Cs<sub>3</sub>As<sub>2</sub>Cl<sub>9</sub> in No. 164 by r2SCAN+rVV10 => mean atomic volume 29.5 Å³/atom
K<sub>4</sub>ZrSe<sub>4</sub> in No. 215 by r2SCAN meta-GGA => mean atomic volume 34.2 Å³/atom
SrAu<sub>4</sub>In<sub>2</sub> in No. 139 by r2SCAN meta-GGA => mean atomic volume 21.5 Å³/atom
Lu<sub>4</sub>RuOs in No. 123 by r2SCAN meta-GGA => mean atomic volume 22.9 Å³/atom
Na<sub>5</sub>Bi<sub>2</sub>H in No. 71 by r2SCAN meta-GGA => mean atomic volume 27.6 Å³/atom
BaSrTi<sub>2</sub>N<sub>4</sub> in No. 99 by r2SCAN meta-GGA => mean atomic volume 15.3 Å³/atom
Ga4P4Se3S13 in P1 by r2SCAN+rVV10 => mean atomic volume 23.8 Å³/atom
KMgHg<sub>2</sub>P in No. 129 by r2SCAN+rVV10 => mean atomic volume 24.5 Å³/atom
Y2RuPd in Fm-3m by r2SCAN meta-GGA => mean atomic volume 20.4 Å³/atom
Cs2ZrSnTe4 in C2/c by r2SCAN+rVV10 => mean atomic volume 41.1 Å³/atom
SrSb<sub>3</sub> in No. 225 by DFT (PBEsol) => mean atomic volume 29.1 Å³/atom
YCd2 in P6/mmm by DFT (PBEsol) => mean atomic volume 23.4 Å³/atom; vs expt.: YCd2 (P-3m1): volume 24.09 Å³/atom (diffraction)